Computed values

We ran DFT (LDA) on RuNiSi in F-43m (remark: doubtful: the cell is unstable against strain in DFT) and found that its elastic constant C11 is 235.9 GPa, its elastic constant C12 is 217.4 GPa and its elastic constant C44 is -0.26 GPa.
When Hg2AsF in R3m (at 1 GPa) is calculated with DFT-PBE, the volume is 25.8 Å³/atom.
We ran DFT (r2SCAN) on SiGe in #44 and found that its density is 3.922 g/cm³, its mean distance to the nearest neighbour is 2.388 Å, its lattice constant a is 3.922 Å, its lattice constant b is 3.925 Å, its lattice constant c is 16.62 Å and its mean distance from the Si site to its 4 nearest neighbours is 2.390 Å.
We ran GW (G0W0@PBE) on AlBN₂ in #156 (+1% biaxial strain in the (0001) plane) and found that its calculated band gap is 5.73 eV.
We ran GFN1-xTB (tight binding) on PbGe₅C₂ in #156 (at 16 GPa) and found that its volume is 15.9 Å³/atom.
When Pb2HfRuO6 in Fm-3m (+2.25% uniaxial strain along [110]) is calculated with DFT-PBEsol, the density of states within about 0.2 eV of the Fermi level is 0.303 states/eV per atom, the spin polarisation near the Fermi level is -78.32 %, the largest spin moment on one atom is 1.357 μB, the energy relative to the unstrained cell is 3.604 meV/atom and the uniaxial stress, positive in tension is 4.122 GPa.
We ran PET-MAD-S 1.6 (machine-learned potential) on SnSi₇ (tin silicide) in #121 (on the lattice of GeSi7) and found that its shear modulus (Hill average) is 49.10 GPa, its Young's modulus (Hill average) is 127.0 GPa, its elastic constant C11 is 149.1 GPa, its elastic constant C12 is 79.50 GPa, its elastic constant C13 is 79.33 GPa and its elastic constant C33 is 149.2 GPa.
When TiSiO₄ in #65 is calculated with DFT-PBE, the calculated smallest direct gap is 1.067 eV.
We ran GFN1-xTB (tight binding) on BP in #42 and found that its energy relative to the wurtzite structure is 499.7 meV/atom.
When a two-dimensional (2D) nanosheet of Sb₄Se₃Te₃ (+1.5% biaxial strain in its plane) is calculated with DFT (r2SCAN), the mean distance to the nearest neighbour is 2.864 Å, the height between the outermost atoms is 7.191 Å, the shortest distance from Te to its first shell of neighbours is 2.886 Å and the longest distance from Te to its first shell of neighbours is 3.243 Å.
We ran DFT (r2SCAN) on Na3BiMn2O6 in Fddd and found that its largest spin moment on one atom is 4.500 μB.
We ran rev-vdW-DF2 on NbTe (niobium telluride) in #164 and found that its calculated band gap is 0.00 eV.
When AgZn3 in P-6m2 is calculated with optB88-vdW, the volume is 16.0 Å³/atom.
We ran PW91 on In₂CdMg₂SiO₈ in #8 (-0.8% biaxial strain in the (001) plane) and found that its calculated smallest direct gap is 1.494 eV.
When Rb₄Si₂GeCS₂ in #8 is calculated with PBE+D3, the calculated band gap is 1.07 eV.
When Cs₂BaSnI₆ (cesium barium tin iodide) in #83 (-0.5% biaxial strain in the (001) plane) is calculated with PET-MAD-S 1.6 (machine-learned potential), the volume is 51.3 Å³/atom.
When Mg₂SnTe₃ (magnesium tin telluride) in #71 is calculated with DFT-PBEsol, the density is 5.484 g/cm³, the mean distance to the nearest neighbour is 2.976 Å, the lattice constant a is 4.279 Å, the lattice constant b is 6.084 Å, the lattice constant c is 12.80 Å and the mean distance from the Te site to its 6 nearest neighbours is 3.029 Å.
When 18H-SiC in #156 (-1% biaxial strain in the (11-20) plane) is calculated with DFT-PBEsol, the lattice constant a is 3.060 Å, the lattice constant c is 44.91 Å, the density is 3.269 g/cm³, the mean distance to the nearest neighbour is 1.872 Å, the shortest distance from Si to its first shell of neighbours is 1.871 Å and the longest distance from Si to its first shell of neighbours is 1.881 Å. As measured, unstrained SiC (phase not stated) has a density of 3.2 g/cm³ (fiber). As measured, unstrained SiC (α, 19-layer, P3m1) has a = 3.073, c = 47.75 Å.
When ZnMnSSe in R3m is calculated with PBE+rVV10L, the net magnetic moment is 0.00 μB/atom.
When CdAu₂GeSe₄ in #121 is calculated with DFT (LDA), the volume is 25.6 Å³/atom.
We ran rev-vdW-DF2 on Mo₃WS₈ (molybdenum tungsten sulfide) in #44 (remark: doubtful) and found that its mean electron effective mass is 0.60 m_e.
We ran DFT-PBE on HfTiGe₂ (hafnium titanium germanide) in #51 and found that its density of states within about 0.2 eV of the Fermi level is 0.496 states/eV per atom.
When inverse spinel Fe₃O₄ is calculated with DFT-PBEsol, the volume is 10.1 Å³/atom. Experimentally, Fe3O4 (Fd-3m) has a volume of 10.56 Å³/atom (diffraction).
When a sheet of BiSb3S6 is calculated with optB88-vdW, the electron affinity is 5.57 eV.